Computed values

At the GW (G0W0 from r2SCAN) level, Sc3In2N5 in C2/m shows a calculated band gap of 2.52 eV.

According to revM11, orthorhombic Sr$_2$CdSb$_2$ in Cmc2$_1$, orthorhombic (+0.5% [001] uniaxial strain) has a calculated band gap of 5.12 eV.

When unstrained ZnS (phase not stated) is measured, the band gap is 3.6 eV (300 K). According to HSEsol, 10H-zinc sulfide in P6$_3$mc, hexagonal (-1.6% (0001) biaxial strain) has a calculated band gap of 3.28 eV.

Experimentally, Sb2S3 (orthorhombic stibnite, Pnma) has a band gap of 1.7 eV (single crystal, optical absorption). According to r2SCAN0, orthorhombic Sb$_2$S$_3$ (antimony trisulfide) in Pmn2$_1$, orthorhombic has a calculated band gap of 2.90 eV.

At the DD-RSH-CAM level, triclinic Mg$_4$Hg$_2$Te$_3$S$_3$ in P1, triclinic shows a calculated band gap of 2.17 eV.

At the DFT-r2SCAN level, orthorhombic V$_2$ZrN in Cmmm, orthorhombic shows a calculated band gap of 0.00 eV.

In the lab, CsBr (Pm-3m) shows a band gap of 7.3 eV. At the GW (G0W0 from HSE06) level, rhombohedral CsBr (cesium bromide) in R3m, rhombohedral shows a calculated band gap of 6.94 eV.

At the DFT-PBEsol level, tetragonal Ba$_2$BeN$_2$ in I4/mmm, tetragonal (+0.75% [100] uniaxial strain) shows a calculated band gap of 0.70 eV.

In the lab, unstrained SiO2 (phase not stated) shows a band gap of 9.0 eV (300 K). According to DFT-r2SCAN, coesite (silica) (+1% biaxial (010) strain at constant perpendicular cell length) has a calculated band gap of 6.40 eV.

Experiment gives unstrained Ru (hexagonal, P63/mmc) a band gap of 0 eV (a metal, no gap). At the DFT-r2SCAN level, hcp Ru in P63/mmc (+2% uniaxial strain along [1-100], other dimensions held) shows a calculated band gap of 0.00 eV.

According to DFT-HSE06, MoCoPt2 in Cmcm has a calculated band gap of 0.00 eV.

At the DFT-PBEsol level, tetragonal AgIr$_2$Cu in P4/mmm, tetragonal shows a calculated band gap of 0.00 eV.

At the PBEsol+DMFT level, orthorhombic MgMnAl in Pmmm, orthorhombic shows a calculated band gap of 0.00 eV.

At the HSE06+D3(BJ) level, K2ThBr6 in P-31m (under uniaxial strain of -2% in the [11-20] direction) (remark: doubtful: the k-points may have missed a band edge, or a crossing of bands) shows a calculated band gap of 5.57 eV.

At the rMGGAC level, tetragonal Ba$_2$Sb in I4/mmm, tetragonal (ε = -1.5% along [110], all other strain components zero) shows a calculated band gap of 0.00 eV.

According to DFT-PBEsol, orthorhombic FrAg$_4$Br$_5$ in Immm, orthorhombic has a calculated band gap of 0.39 eV.

At the DFT-HSE06 level, cubic Ra$_2$ScBiO$_6$ in Fm-3m, cubic shows a calculated band gap of 3.21 eV.

According to DFT-HSE06, Ta6NiPt3 in Amm2 (-1.5% biaxial strain in the (100) plane) has a calculated band gap of 0.00 eV.

At the AM05 level, hexagonal NaBeAs in P6$_3$/mmc, hexagonal shows a calculated band gap of 1.25 eV.

According to evGW@r2SCAN, monoclinic InGaY$_4$P$_6$ in Cm, monoclinic has a calculated band gap of 0.62 eV.

According to N12-SX, Cs2RbNa3As2 in R-3m has a calculated band gap of 0.54 eV.

At the DFT-r2SCAN level, rhombohedral ScTiFe$_3$Re in R3m, rhombohedral (remark: not the ground state; doubtful) shows a calculated band gap of 0.00 eV.

According to DFT-PBEsol, Mg2Rh2P in P4/mbm has a calculated band gap of 0.00 eV.

At the HSE12s level, trigonal Sn$_7$Ge$_4$Si in P3m1, trigonal shows a calculated band gap of 0.00 eV.